Simulation summary

Calculations on ordered In0.5Ga0.5P0.5Sb0.5 [R3m] with PBEsol yield a lattice constant a of 4.213 angstrom, a c-axis length of 21.13 angstrom, a crystal density of 5.174 g/cm³, a mean NN distance of 2.552 angstrom, a shortest Ga–neighbor distance in the first coordination shell of 2.513 angstrom and a longest Ga–neighbour distance in the first coordination sphere of 2.648 angstrom. With PBE, we obtain for Cs2AuInI6 [P4/mmm] a lattice constant a of 5.982 angstrom, a c-axis length of 12.10 angstrom, a crystal density of 5.135 g/cm³ and a mean NN distance of 3.200 angstrom. Calculations on Ba3BPO7 [P63mc] (-0.75% uniaxial strain along [0001]) with r2SCAN yield a lattice constant a of 5.530 angstrom, a c-axis length of 14.59 angstrom, a crystal density of 4.863 g/cm³, a mean NN distance of 1.772 angstrom, a shortest O–neighbor distance in the first coordination shell of 1.392 angstrom and a longest O–neighbour distance in the first coordination sphere of 1.540 angstrom. In the lab, unstrained Ba3BPO7 (hexagonal, P63mc) shows a density of 4.883 g/cm³ (calculated from X-ray cell). In the lab, unstrained Ba3BPO7 (P63mc) shows a = 5.49, c = 14.755 Å. Calculations on ordered CdSe0.5Te0.5 [P-4m2] (+2% biaxial strain in the (001) plane) with PBEsol yield a lattice constant a of 4.547 angstrom, a c-axis length of 6.086 angstrom, a crystal density of 5.693 g/cm³, a mean NN distance of 2.707 angstrom, a shortest Cd–neighbor distance in the first coordination shell of 2.677 angstrom and a longest Cd–neighbour distance in the first coordination sphere of 2.798 angstrom. Calculations on Nb2FeB2 [Pmc21] with PBE yield a lattice constant a of 3.287 angstrom, a b lattice parameter of 5.901 angstrom and a c-axis length of 5.932 angstrom. Calculations on trigonal iron(III) phosphate (-1.5% biaxial strain in the (11-20) plane) with PBEsol (remark: not the ground state) yield a lattice constant a of 5.060 angstrom, a c-axis length of 11.14 angstrom, a crystal density of 3.008 g/cm³, a mean NN distance of 1.595 angstrom, a shortest P–neighbor distance in the first coordination shell of 1.541 angstrom and a longest P–neighbour distance in the first coordination sphere of 1.545 angstrom. In the lab, unstrained FePO4 (berlinite type (alpha-FePO4), P3121) shows a = 5.027, c = 11.25 Å (powder XRD). In the lab, unstrained FePO4 (α, trigonal, P3121) shows a density of 3.02 g/cm³. With PBEsol, we obtain for Hg3Zn [Pm-3m] a lattice constant a of 4.373 angstrom, a crystal density of 13.25 g/cm³ and a mean NN distance of 3.092 angstrom. Calculations on hcp elemental magnesium [P63/mmc] with PBEsol yield a lattice constant a of 3.186 angstrom, a c-axis length of 5.092 angstrom, a crystal density of 1.803 g/cm³, a mean NN distance of 3.141 angstrom, a shortest Mg–neighbor distance in the first coordination shell of 3.141 angstrom and a longest Mg–neighbour distance in the first coordination sphere of 3.186 angstrom. In experiments on it, a = 3.209, c = 5.211 Å (hcp, 298 K) and the density is 1.74 g/cm³ (hex). With PBEsol, we obtain for Mn2PtNi5 [Pmmm] (-1% uniaxial strain along [100]) a lattice constant a of 3.541 angstrom, a b lattice parameter of 3.602 angstrom, a c-axis length of 7.156 angstrom, a crystal density of 10.89 g/cm³, a mean NN distance of 2.481 angstrom and a shortest Pt–neighbor distance in the first coordination shell of 2.525 angstrom. Calculations on PrCo6Ga6 [Immm] with PBE yield a lattice constant a of 5.078 angstrom, a b lattice parameter of 8.285 angstrom and a c-axis length of 8.683 angstrom. Calculations on a two-dimensional structure of TiSSe with PBEsol yield a lattice constant a of 3.409 angstrom, a mean NN distance of 2.441 angstrom and a distance between the outermost atomic planes of 2.973 angstrom. With PBE, we obtain for Er9V4B [Cmcm] a lattice constant a of 9.007 angstrom, a b lattice parameter of 15.66 angstrom and a c-axis length of 9.373 angstrom. Calculations on SrCdF4 [R-3m] with PBEsol yield a lattice constant a of 3.957 angstrom, a c-axis length of 19.24 angstrom, a crystal density of 5.269 g/cm³, a mean NN distance of 2.365 angstrom, a shortest Sr–neighbor distance in the first coordination shell of 2.452 angstrom and a longest Sr–neighbour distance in the first coordination sphere of 2.496 angstrom. Calculations on MnTe [P63/mmc] (at 2 GPa) with PBEsol yield a lattice constant a of 3.903 angstrom, a c-axis length of 6.078 angstrom, a crystal density of 7.562 g/cm³, a mean NN distance of 2.718 angstrom, a shortest Mn–neighbor distance in the first coordination shell of 2.718 angstrom and a longest Mn–neighbour distance in the first coordination sphere of 3.039 angstrom. Experiment gives MnTe (P63/mmc) at ambient pressure a = 4.116, c = 6.661 Å (polycrystal, 4 K, neutron powder diffraction). Experiment gives MnTe (hexagonal, P63/mmc) at ambient pressure a density of 6 g/cm³ (298 K). With r2SCAN, we obtain for ordered Mg0.375Zn0.25Cd0.375S [Pm] a lattice constant a of 6.973 angstrom, a b lattice parameter of 4.009 angstrom, a c-axis length of 13.05 angstrom, a crystal density of 3.628 g/cm³, a mean NN distance of 2.410 angstrom and a cell angle beta (conventional cell) of 90.10 °. Calculations on ordered Ge0.25Si0.75 [Pmma] with PBE yield a lattice constant a of 3.911 angstrom, a b lattice parameter of 3.914 angstrom, a c-axis length of 11.07 angstrom, a crystal density of 3.076 g/cm³ and a mean NN distance of 2.386 angstrom. Calculations on Ti4Co7Ge3Si3 [R3m] with r2SCAN yield a lattice constant a of 10.62 angstrom, a c-axis length of 6.518 angstrom, a crystal density of 7.090 g/cm³, a mean NN distance of 2.379 angstrom, a shortest Co–neighbor distance in the first coordination shell of 2.281 angstrom and a longest Co–neighbour distance in the first coordination sphere of 2.698 angstrom. Calculations on Li2TiWO6 [R3] (-2.25% uniaxial strain along [0001]) with PBE yield a lattice constant a of 5.139 angstrom, a c-axis length of 13.40 angstrom, a crystal density of 5.550 g/cm³, a mean NN distance of 1.893 angstrom, a shortest Li–neighbor distance in the first coordination shell of 2.051 angstrom and a longest Li–neighbour distance in the first coordination sphere of 2.279 angstrom. Calculations on KPb2PF2 [P-6m2] (at 2 GPa) with PBEsol yield a lattice constant a of 3.801 angstrom, a c-axis length of 10.10 angstrom, a crystal density of 6.869 g/cm³ and a mean NN distance of 2.750 angstrom. Calculations on body-centered cubic vanadium metal (at 10 GPa) with PBE yield a lattice constant a of 2.947 angstrom, a crystal density of 6.610 g/cm³, a mean NN distance of 2.552 angstrom, a shortest V–neighbor distance in the first coordination shell of 2.552 angstrom, a longest V–neighbour distance in the first coordination sphere of 2.552 angstrom and a volumetric change of -4.870 %. Measurements on V (Im-3m) at ambient pressure find a density of 6.1 g/cm³ (293 K). Measurements on V (bcc, Im-3m) at ambient pressure find a = 3.03 Å. Calculations on ordered Ga1.5Al0.5AsBi [Cm] with PBE yield a lattice constant a of 14.23 angstrom, a b lattice parameter of 4.311 angstrom, a c-axis length of 7.483 angstrom, a crystal density of 5.903 g/cm³, a mean NN distance of 2.572 angstrom and a cell angle beta (conventional cell) of 99.90 °. With r2SCAN, we obtain for Ti2TaMoAl12 [P4/mmm] a lattice constant a of 3.807 angstrom, a c-axis length of 16.98 angstrom, a crystal density of 4.701 g/cm³, a mean NN distance of 2.692 angstrom, a shortest Ta–neighbor distance in the first coordination shell of 2.692 angstrom and a longest Ta–neighbour distance in the first coordination sphere of 2.869 angstrom. With PBEsol, we obtain for ordered CdSnS1.5Se0.5 [Cm] (at 6 GPa) a lattice constant a of 12.62 angstrom, a b lattice parameter of 3.931 angstrom, a c-axis length of 6.799 angstrom, a crystal density of 6.387 g/cm³, a mean NN distance of 2.690 angstrom and a shortest Cd–neighbor distance in the first coordination shell of 2.618 angstrom. With PBEsol, we obtain for CaMnBi2 [P4/nmm] (-1% biaxial strain in the (110) plane) a lattice constant a of 4.435 angstrom, a c-axis length of 10.43 angstrom, a crystal density of 8.310 g/cm³, a mean NN distance of 2.981 angstrom, a shortest Mn–neighbor distance in the first coordination shell of 2.770 angstrom and a longest Mn–neighbour distance in the first coordination sphere of 2.770 angstrom. In the lab, unstrained CaMnBi2 (P4/nmm) shows a = 4.5, c = 11.08 Å.